AgRbO (I4/mmm), -0.5% biaxial strain in the (100) plane
functional: DFT (PBEsol)
calculated Eg (direct): 1.501 eV

Sc5YN6 (P-3m1), +2.4% biaxial strain in the (0001) plane, other dimensions held
functional: PET-OMAD-S (machine-learned potential)
strain energy per atom: 19.83 meV/atom
average in-plane stress (tensile positive): 10.81 GPa

Fe2MoO6 (P42/mnm)
functional: r2SCAN meta-GGA
net magnetization: 0.0 μB per atom

Ge3C (R3m)
functional: DFT (PBE)
ΔHf: 0.6 eV atom⁻¹

palladium (Fm-3m)
functional: DFT (PBE)
bulk elastic modulus: 173 GPa
observed: bulk modulus 187 GPa (fcc)

HfSi4C5 (P3m1), on the lattice of GeSi4C5
functional: DFT-LDA
calculated Eg: 1.0 eV

NiPt3Ge2Si2 (Pm)
functional: PET-OMat-S (machine-learned potential)
average volume per atom: 15 Å³ per atom

Cd2VGe (P4/mmm)
functional: DFT-LDA
electronic density of states near the Fermi level (within about 0.2 eV): 1.070 states/eV per atom
average electron speed at the Fermi level: 2.887 10⁵ m/s
spin polarization P close to the Fermi level: 45.24 %
largest local magnetic moment (spin contribution): 1.268 μB

wurtzite GaSb (P63mc)
functional: DFT (PBE)
remark: without LO-TO splitting
highest Γ-point phonon frequency: 213 1/cm
observed: GaSb (F-43m): highest zone-centre phonon 226 cm⁻¹ (by Raman scattering, on a bulk sample)

Nb2ZrHfO8 (P2/m), -1.5% uniaxial strain along [010]
functional: DFT (PBE)
unit-cell parameter a: 6.208 Å
lattice parameter b: 3.515 Å
c lattice constant: 6.229 Å
D_calc: 7.543 g/cm³
⟨dNN⟩: 2.171 Å
d_min(Nb–first shell): 2.163 Å

ZnMgO2 (P3m1)
functional: rigid-ion Morse (force field)
remark: without LO-TO splitting
highest Γ-point phonon frequency: 637 1/cm

FeLa2BaO6 (R-3)
functional: DFT-LDA
remark: doubtful: it includes the strain energy of another functional's geometry
ΔHf: -2.8 eV atom⁻¹

NbCrCN (P3m1)
functional: DFT-LDA
remark: doubtful: it includes the strain energy of another functional's geometry
ΔHf: -0.6 eV atom⁻¹

wurtzite aluminum arsenide (P63mc), +0.75% uniaxial strain along [1-100]
functional: HSE06 hybrid DFT
calculated Eg (direct): 2.485 eV
observed: unstrained AlAs (zincblende, F-43m): smallest direct gap 3.14 eV (300 K, transmission)

BaCaOS (R3m)
functional: SevenNet-l3i5+D3(BJ) (machine-learned potential)
remark: without LO-TO splitting
highest Γ-point phonon frequency: 339 1/cm

InSbNP (P3m1), -1% biaxial strain in the (0001) plane
functional: PBE+D3(BJ)
calculated Eg: 0.3 eV

Hf3Zr (Pmm2), at 1 GPa
functional: DFT-LDA
electronic density of states near the Fermi level (within about 0.2 eV): 0.827 states/eV per atom
average electron speed at the Fermi level: 3.203 10⁵ m/s

GaSc2InN4 (I4/mmm)
functional: MACE-MPA-0 (machine-learned potential)
frequency of the lowest Γ-point optical mode (negative values denote imaginary frequencies): -95.45 1/cm

Al2TiLaO6 (I-42m), at 1.5 GPa
functional: r2SCAN meta-GGA
calculated Eg: 0.5 eV

Co3Fe8TiEr (Imm2)
functional: DFT (PBE)
average volume per atom: 13 Å³ per atom

In2Al3P2As3 (R3m), at 2 GPa
functional: DFT (PBEsol)
electron effective mass m*: 0.35 m_0

MoNiP2 (P63/mmc), -1.2% uniaxial strain along [0001]
functional: DFT (PBE)
electronic density of states near the Fermi level (within about 0.2 eV): 0.303 states/eV per atom
strain energy per atom: 1.663 meV/atom
uniaxial stress (tension positive): -3.409 GPa

aluminum nitride (P63/mmc), +1.5% uniaxial strain along [11-20]
functional: DFT (PBE)
orientationally averaged effective hole mass (harmonic average): 0.655 m_0
strain energy per atom: 2.956 meV/atom
uniaxial stress (tension positive): 7.348 GPa

VNi3Te8, sheet, +1.5% biaxial strain in its plane
functional: r2SCAN meta-GGA
electron work function: 4.7 eV